First-principles data

MoSe<sub>2</sub> (molybdenum diselenide), 2D sheet / PBEsol / ionization potential (IP) 5.39 eV
hexagonal Al<sub>2</sub>NP (space group P-6m2) / SCAN / electron effective mass 0.16 m0
monoclinic K<sub>2</sub>LaScTe<sub>4</sub> (space group C2/m) / MACE-MPA-0+D3(BJ) (machine-learned potential) (remark: without LO-TO splitting) / top zone-centre optical mode 191 cm^-1
tetragonal ordered RbBr<sub>0.5</sub>I<sub>0.5</sub> (space group P4/mmm) / PBE / ΔE<sub>f</sub> -1.67 eV atom⁻¹
orthorhombic CdHgMg<sub>3</sub>Se<sub>5</sub> (space group Imm2) / PET-MAD-S 1.6 (machine-learned potential) / B<sub>0</sub> 47 GPa
cubic lanthanum aluminate / GW (G0W0 from PBE) / calculated band-gap energy 4.54 eV; vs experiment: LaAlO3 (R-3c): band gap 5.6 eV (single crystal, optical measurement)
monoclinic Ag<sub>2</sub>Cu<sub>3</sub>NiSn<sub>2</sub> (space group Pm), -3.6% biaxial strain in the (001) plane, other dimensions held / PBE / mean nearest-neighbour (NN) spacing 2.608 Å / shortest Cu nearest-neighbour distance 2.543 Å / longest center-to-vertex distance in the Cu coordination polyhedron 3.122 Å
trigonal VSn<sub>4</sub>S<sub>9</sub>Se (space group P3m1), +2.4% biaxial strain in the (0001) plane, other dimensions held / PBE+D3(BJ) / mean nearest-neighbour (NN) spacing 2.569 Å / shortest V nearest-neighbour distance 2.417 Å / longest center-to-vertex distance in the V coordination polyhedron 2.597 Å